Computed values

An isolated sheet of 3R-TaS2 (number of layers: 3) was studied in r2SCAN, where its WF equals 6.1 eV. In the lab, TaS2 (P63/mmc) shows a work function of 5.6 eV.

The (100) surface of Co2GeSi (P21) (18.1 Å film) was studied in PW91, where its WF equals 4.4 eV.

The (100) surface of IrSbS (Pmn21) (9.6 Å film) was studied in PW91, where its WF equals 5.0 eV.

Within PBE, the (100) surface of TiMoAl4 (P2/m) (6.1 Å film) is found to have a WF of 4.2 eV.

The (10-10) surface plane of C14 Al2Hf (P63/mmc, No. 194) (slab thickness = 9.0 Å) was studied in LDA, where its WF equals 4.1 eV.

The (010) surface of NbWO4 (Cmmm) (14.1 Å film) was studied in RPBE, where its WF equals 4.7 eV.

Within PBEsol, the (110) surface of GdYN2 (P4/mmm) (7.3 Å film) is found to have a WF of 2.9 eV.

Within PBEsol, the N(C) defect in a sheet of Nb2CS2 (doped with 25% nitrogen) is found to have a WF of 5.6 eV.

Within LDA, a (001) thin film of IrBa2O4 (about 13 Å thick, orientation given in the ordered crystal's axes, with strontium in place of the outermost barium) is found to have a WF of 3.1 eV.

Within r²SCAN+rVV10, the (11-20) surface plane of Al3NiPt (P3m1, No. 156) (slab thickness = 4.1 Å) is found to have a WF of 4.9 eV.

Within PBE, an isolated sheet of W2NbS6 (Cm, No. 8) (number of layers: 2) is found to have a WF of 5.9 eV.

The (010) surface of PdNiGeSi (P21/m) (6.9 Å film) was studied in PBE, where its WF equals 4.6 eV.

The (110) surface of TaTi (Pm-3m) (9.3 Å film) was studied in PBE, where its WF equals 4.5 eV.

Within PBEsol+D3(BJ), the (100) surface of LiCu3 (I4/mmm) (5.5 Å film) is found to have a WF of 4.0 eV.

The As(Se) defect in a sheet of NbHfSeSTe2 (1/6 substitution) was studied in r2SCAN, where its WF equals 4.9 eV.

The (111) surface plane of PtCu3 (Pm-3m, No. 221) (slab thickness = 8.5 Å) was studied in PBE (remark: doubtful: the k-mesh, or the interpolation on it, may be too coarse), where its WF equals 5.0 eV.

Within RPBE, the (100) surface plane of TiHfGeSi3 (C2, No. 5) (slab thickness = 8.6 Å) is found to have a WF of 3.9 eV.

The (110) surface plane of AlTa (P4/mmm, No. 123) (slab thickness = 11.9 Å) was studied in SCAN, where its WF equals 4.2 eV.

A (10-10) thin film of ZrN (≈8 Å thick, Zr → Nb substitution at the outermost Zr sites) was studied in LDA, where its WF equals 3.8 eV.

The (110) surface plane of CsCl-type ZnTi (slab thickness = 13.1 Å) was studied in PBE, where its WF equals 3.9 eV.

An isolated sheet of GeBi2Te4 (R3m, No. 160) (number of layers: 2) was studied in rVV10 (remark: doubtful), where its WF equals 4.5 eV.

Within LDA, the (10-10) surface plane of NiAs-type CrSb (slab thickness = 13.7 Å) is found to have a WF of 5.0 eV.

Within PBE, the (110) surface plane of B2 RuZr (Pm-3m, No. 221) (slab thickness = 9.1 Å) is found to have a WF of 4.3 eV.

Within WC, the (110) surface plane of ZrHfN2 (P4/mmm, No. 123) (slab thickness = 11.4 Å) is found to have a WF of 2.4 eV.

The (010) surface plane of TiHfSi4 (Amm2, No. 38) (slab thickness = 5.4 Å) was studied in PBEsol, where its WF equals 4.5 eV.

The (010) surface plane of NbTaHfC3 (Imm2, No. 44) (slab thickness = 4.5 Å) was studied in r2SCAN, where its WF equals 3.1 eV.

Within LDA, the (110) surface plane of Ru2TaSc (Fm-3m, No. 225) (slab thickness = 6.7 Å) is found to have a WF of 4.2 eV.

Within PBEsol, the (101) surface of RbAu4In2 (I4/mcm) (9.1 Å film) is found to have a WF of 3.4 eV.

The (11-20) surface of MoRu (P-6m2) (4.2 Å film) was studied in PBE, where its WF equals 4.1 eV.

Within PBEsol, the (100) surface of HfZr5Au2Ag (Fmm2) (9.2 Å film) is found to have a WF of 3.8 eV.

Within LDA, the (100) surface plane of Zr3Si2 (P4/mbm, No. 127) (slab thickness = 10.7 Å) is found to have a WF of 3.8 eV.

The (110) surface plane of Al2NiCo (P4/mmm, No. 123) (slab thickness = 9.9 Å) was studied in r2SCAN, where its WF equals 4.9 eV.